Simulation summary

MACE-MPA-0 (machine-learned potential) run on tetragonal AgBaGe3 (I4mm) finished: lowest optical phonon at the zone centre (negative if imaginary) = 64.09 cm⁻¹
HISS run on tetragonal ordered LaHg0.75Zn0.25 (P4/mmm), at 8 GPa finished: lowest optical phonon at the zone centre (negative if imaginary) = 44.35 cm⁻¹
PET-OMAD-S (machine-learned potential) run on tetragonal Zn4YMg2 (I4/mmm) finished: shear modulus (Hill average) = 31.49 GPa, Young's modulus (Hill average) = 80.68 GPa, elastic constant C11 = 137.4 GPa, elastic constant C12 = 28.96 GPa, elastic constant C13 = 33.09 GPa, elastic constant C33 = 94.14 GPa
GGA-PBEsol run on tetragonal SnCuPd2 (I4/mmm), -4.5% biaxial strain in the (010) plane finished: lowest optical phonon at the zone centre (negative if imaginary) = 105.3 cm⁻¹
v2-sregTM run on tetragonal Au3AsTe4 (I-42m), +2.25% biaxial strain in the (001) plane, other dimensions held finished: density of states within about 0.2 eV of the Fermi level = 0.497 states/eV per atom
LDA run on InGa3P4 (P3m1) finished: theoretical band gap = 0.73 eV
r²SCAN run on B20 RuGe (P213), +2% uniaxial strain along [111] finished: lattice constant a = 4.875 Å, density = 9.963 g/cm³, mean distance to the nearest neighbour = 2.454 Å, shortest distance from Ru to its first shell of neighbours = 2.448 Å, longest distance from Ru to its first shell of neighbours = 3.025 Å, mean transverse strain = -0.451 %; vs expt.: unstrained RuGe (cubic, P213): a = 4.85 Å
LDA run on monoclinic ordered In0.6Ga0.2Al0.2N (Cm) finished: volume = 13.3 Å³/atom
r2SCAN+D3(BJ) run on tetragonal NbZrGe2Sb2 (P4mm), -3% biaxial strain in the (001) plane finished: theoretical band gap = 0.00 eV
GLLB-SC run on In2TeS4 (C2/m), -2.25% biaxial strain in the (001) plane finished: theoretical smallest direct gap = 2.219 eV
r²SCAN run on Ag6N2O6SeS (R3) finished: lattice constant a = 8.357 Å, lattice constant c = 11.53 Å, density = 6.301 g/cm³, mean distance to the nearest neighbour = 1.805 Å
MS-B86bl run on trigonal Sn2VS2Se4 (P3m1) finished: net moment = 0.12 μB/atom
vdW-DF3-opt1 run on cubic BeO (F-43m) finished: volume = 6.8 Å³/atom; vs expt.: BeO (P63mc): volume 6.90 Å³/atom (diffraction)
CHGNet 0.3.0 (machine-learned potential) run on D019 WCo3 (P63/mmc), -1.5% biaxial strain in the (10-10) plane (remark: without LO-TO splitting) finished: top optical phonon = 205 cm-1
HSE run on orthorhombic La2O (Cmc21) finished: theoretical band gap = 0.00 eV
HSE run on Mg4Sn3GeP8 (P1) finished: theoretical band gap = 2.16 eV
BEEF-vdW run on tetragonal PbS2 (I4/mcm) finished: volume = 24.8 Å³/atom
r²SCAN run on trigonal ordered In0.25Al0.75Sb0.25As0.75 (P3m1), -1.5% biaxial strain in the (10-10) plane finished: theoretical band gap = 0.87 eV
HSE run on Si2CGe (Fmm2), -2.4% uniaxial strain along [001], other dimensions held (remark: without LO-TO splitting) finished: top optical phonon = 733 cm-1
GGA-PBEsol run on orthorhombic SnSrO3 (Cmcm) finished: lowest optical phonon at the zone centre (negative if imaginary) = 88.56 cm⁻¹
LDA run on Ge4TeSe3 (R3m) finished: volume = 22.6 Å³/atom
r²SCAN run on orthorhombic GaB3Sb3As (Pmm2) finished: lowest optical phonon at the zone centre (negative if imaginary) = 89.73 cm⁻¹
rev-vdW-DF2 run on tetragonal AgPdLu2 (P4/mmm) (remark: doubtful) finished: density of states within about 0.2 eV of the Fermi level = 0.580 states/eV per atom, mean Fermi velocity = 6.470 10⁵ m/s
GGA-PBEsol run on Sc6Al2CN (Fm-3m) finished: bulk modulus = 112 GPa
PBEsol+D3 run on trigonal Mg5CaP4 (P-3m1) finished: volume = 20.0 Å³/atom
PET-OMat-S (machine-learned potential) run on orthorhombic AlHfNb (Imma) (remark: doubtful: it relaxed to a cell whose proportions differ from the given one's by over 8%; without LO-TO splitting) finished: top optical phonon = 464 cm-1
GGA-PBEsol run on orthorhombic Ga2In4P3Sb3 (Pmm2) finished: theoretical band gap = 0.00 eV
SevenNet-l3i5 (machine-learned potential) run on hexagonal SnMn3Ge2 (P6/mmm) finished: lowest optical phonon at the zone centre (negative if imaginary) = 28.96 cm⁻¹
N12 run on tetragonal AgAuSc (P4/mmm) finished: density of states within about 0.4 eV of the Fermi level = 0.410 states/eV per atom
HSE run on Au2HgPbTe4 (I-42m) finished: theoretical band gap = 0.00 eV
r²SCAN run on orthorhombic TlKSeS (Ima2) finished: mean electronic relative permittivity = 5.990, long-wavelength refractive index (mean over directions) = 2.447
optB86b-vdW run on orthorhombic AuPtBa2 (Amm2) finished: density of states within about 0.2 eV of the Fermi level = 0.550 states/eV per atom, mean Fermi velocity = 5.195 10⁵ m/s